DFT results

| compound | space group | case | measured | method | remark | result |
|---|---|---|---|---|---|---|
| trigonal In₂GaSe₂S₂ | P3m1 | 2 GPa | - | LDA | - | mean atomic volume 23.6 Å³ per atom |
| SnPbO3 | Amm2 | - | - | MACE-MPA-0 (machine-learned potential) | - | E_form -1.53 eV per atom |
| trigonal Y₃Sc₂GaN₆ | P3m1 | - | - | PBE | - | average electron effective mass 0.25 m₀ |
| cubic manganese telluride | Fm-3m | - | MnTe (P63/mmc): volume = 25.70 Å³/atom (300 K, diffraction) | r2SCAN | not the ground state | mean atomic volume 25.4 Å³ per atom |
| CdPt7 | Fm-3m | - | - | GFN1-xTB (tight binding) | without LO-TO splitting | highest-frequency Γ mode without LO–TO splitting 159 1/cm |
| cubic rhodium triantimonide | Im-3 | - | - | optB88-vdW | - | theoretical band gap 0.00 eV |
| monoclinic Sn₂GeSi₃N₈ | Pm | - | - | SevenNet-l3i5 (machine-learned potential) | without LO-TO splitting | highest-frequency Γ mode without LO–TO splitting 955 1/cm |
| monoclinic KCrP₂O₇ | C2 | - | - | PBEsol | doubtful | directionally averaged hole effective mass (harmonic mean) 6.223 m₀ |